First-principles data

Compound; Space group; Case; lab value; Method; Calculated band gap [eV]
Zn2Pt3Si; #166; -; -; LDA; 0.0
Hf6Co4Cu5Au; #38; -; -; HSE06; 0.0
AgGaTe2; Pmn21; -; AgGaTe2 (I-42d): band gap = 1.15 eV; HSE06; 0.0
TaMoS3Se; #8; sheet, 3 layers; -; rVV10; 0.0
AuBiAs; P213; -; -; PBEsol+D3(BJ); 0.0
Zr5Ti4Ir4(101); #87; 11.9 Å film; -; HSE06; 0.0
Pd4CoCu3O8; #166; -; -; HSE06; 0.0
AuBi2Sb(10-10); #166; 5.0 Å film; -; PBEsol; 0.0
ZrFeSb(11-20); #186; 8.6 Å film; -; r2SCAN; 0.0
Mg2C (dimagnesium carbide); #225; (111) face, 9.4 Å film; -; HSE06; 1.2
TeAsCl; #186; sheet, 3 layers; -; HSE06+D3(BJ); 0.0
SrLaPt2P2(11-20); #164; 8.3 Å film; -; PBEsol; 0.0
YNi4Sn6; #121; -; -; r²SCAN+SOC; 0.0
PtSbAs(001); #198; 6.2 Å film; -; HSE06; 0.6
Co2AuCu3Sn6(11-20); #149; 10.6 Å film; -; HSE06; 0.0
InGa3Te3S; #8; -; -; LDA; 0.4